Simulation summary

r2SCAN gives Br2 I4 In2 Ti1 (C2/m) a formation enthalpy of -0.99 eV atom⁻¹. r2SCAN gives Ag5Al4 (P-1) (+1.5% uniaxial strain along [001]) a density of electronic states g(E) within roughly 0.2 eV on either side of the Fermi level of 0.209 states/eV per atom, a strain energy per atom of 1.429 meV per atom and a uniaxial stress (tension positive) of 2.015 GPa. GFN1-xTB (tight binding) predicts that Nb1 S3 Se5 W3 (P3m1) (under an applied pressure of 3 GPa) has a cell volume per atom of 17.0 Å^3/atom. LDA predicts that CO2 phase III (under an applied pressure of 1 GPa) has a calculated E_g of 6.41 eV. HSE06 predicts that Na2FeGeS4 (C2) (spins up-up-down) has a magnetic moment per atom of 0.17 μB per atom. r2SCAN+D3(BJ) gives C18H8N4O2 (C2/m) (at 4 GPa) a distance from hydrogen to the furthest atom in its first coordination sphere of 1.080 Å and a volumetric change of -13.39 %. PBEsol+DMFT gives Nb1 Re4 W2 (I4mm) a largest persistent d-electron local moment in the paramagnet of 0.003 μ_B, a largest equal-time local magnetic moment of any d shell of 1.690 μ_B and a quasiparticle mass enhancement of 1.011. r2SCAN gives Rh2Al3In3 (Pmc21) (at 2 GPa) an a-axis lattice constant of 7.926 Å, a b of 5.161 Å, a unit-cell parameter c of 7.034 Å, a density of 7.285 g/cc, an average nearest-neighbor distance of 2.586 Å and a shortest bond length from In to its first coordination sphere of 2.695 Å. HISS gives ordered Mg2SeI1.5Br0.5 (Cm) (remark: doubtful) a CBM effective mass of 0.38 m_e. SevenNet-0 (machine-learned potential) gives Al2 As2 Ga3 N3 (C2) (+1.5% isotropic strain within the (001) plane) a cell volume per atom of 15.6 Å^3/atom. MACE-MPA-0 (machine-learned potential) predicts that As1 C1 Mo2 (Pmm2) (remark: doubtful: it relaxed to a cell whose proportions differ from the given one's by over 8%) has a G_VRH of 53.57 GPa, an E_VRH of 148.6 GPa, an isotropic Poisson ratio (VRH) of 0.387, an isotropic aggregate V_P of 5.761 km/s, a transverse sound velocity v_t of the polycrystalline aggregate of 2.477 km/s and an elastic-constant Debye temperature T_D of 352.1 K. PBEsol predicts that P2 Sc1 Ta1 (P4/mmm) has a density of electronic states g(E) within roughly 0.2 eV on either side of the Fermi level of 0.473 states/eV per atom and a Fermi-surface average of v_F of 6.947 10⁵ m/s. PBEsol predicts that stannite Cu2ZnGeS4 (uniaxial strain ε = +1% along [001]) has a harmonic average of the effective mass of holes over crystal directions of 0.245 m_e, a median ħω of optical transitions of 4.031 eV, a strain energy per atom of 0.323 meV per atom and a uniaxial stress (tension positive) of 0.610 GPa. HSEsol predicts that HfZr2TiN4 (C2) has a calculated E_g of 0.00 eV. optB88-vdW predicts that Cu4I3Cl (P-43m) has a CBM effective mass of 0.17 m_e. MACE-MPA-0 (machine-learned potential) gives C7 Ta4 Zr3 (R3m) an elastic modulus C44 of 227.1 GPa, an isotropic Poisson ratio (VRH) of 0.238, an isotropic aggregate V_P of 7.519 km/s, a transverse sound velocity v_t of the polycrystalline aggregate of 4.409 km/s and an elastic-constant Debye temperature T_D of 637.0 K. HSE06 gives Ga1 N6 Sc5 (C2/m) (+2% isotropic strain within the (001) plane) (remark: doubtful) a CBM effective mass of 0.32 m_e. HSE06 predicts that RuPdSi (P4/nmm) has a calculated E_g of 0.00 eV. PET-OMAD-S+D3(BJ) (machine-learned potential) gives Bi2 S2 Se1 (R3m) a bulk elastic modulus of 45 GPa. GLLB-SC predicts that Rb1 Te1 (P-62m) (under an applied pressure of 1 GPa) has a harmonic average of the effective mass of holes over crystal directions of 1.436 m_e. PBEsol gives Cs3NbO8 (I-42m) (remark: doubtful: two programs disagree under PBEsol) a harmonic average of the effective mass of holes over crystal directions of 4.745 m_e. WC predicts that Al1 Pt2 Ti1 (P4/mmm) (-2% isotropic strain within the (001) plane) has a calculated E_g of 0.00 eV. AM05 predicts that Cs3 H3 Mo1 O3 (R3) has a CBM effective mass of 1.08 m_e. rVV10 predicts that C12H36Cl12O6S6Tc3 (P-1) (remark: doubtful) has a CBM effective mass of 9.04 m_e. r2SCAN predicts that Al2 Ni1 Pt2 Ru3 (P4/mmm) (sheared by +1.8% between the [001] and [110] axes) has a calculated E_g of 0.00 eV. HSE06 gives In1 Na1 O2 (R-3m) (uniaxial strain ε = -0.8% along [1-100]) an a-axis lattice constant of 3.225 Å, a unit-cell parameter c of 16.43 Å, a density of 5.685 g/cc, an average nearest-neighbor distance of 2.252 Å, a shortest bond length from O to its first coordination sphere of 2.192 Å and a distance from oxygen to the furthest atom in its first coordination sphere of 2.448 Å. As measured, unstrained In1 Na1 O2 (rhombohedral delafossite, R-3m) has a = 3.235 Å (hexagonal setting). LDA gives Pb3Hg2S5 (I4/mmm) a cell volume per atom of 22.7 Å^3/atom. MS-PBEl gives Ag2 Be1 Ge1 Se4 (Aem2) (remark: doubtful: it includes the strain energy of another functional's geometry) a formation enthalpy of -0.24 eV atom⁻¹. SevenNet-l3i5 (machine-learned potential) predicts that Bi1 Cs1 Sr1 (P4/nmm) (under an applied pressure of 3 GPa) has a bulk elastic modulus of 21 GPa. r2SCAN gives As1 Bi1 Se1 (Pnma) an a-axis lattice constant of 8.203 Å, a b of 3.893 Å, a unit-cell parameter c of 10.33 Å, a density of 7.308 g/cc and an average nearest-neighbor distance of 2.684 Å. PET-OMat-S (machine-learned potential) predicts that F6 Pb1 Rb1 Rh1 (F-43m) (under an applied pressure of 6 GPa) has a cell volume per atom of 14.0 Å^3/atom. r2SCAN+SOC gives Ag1 As1 Pd1 Sb1 Sr1 (P4/nmm) a calculated E_g of 0.00 eV.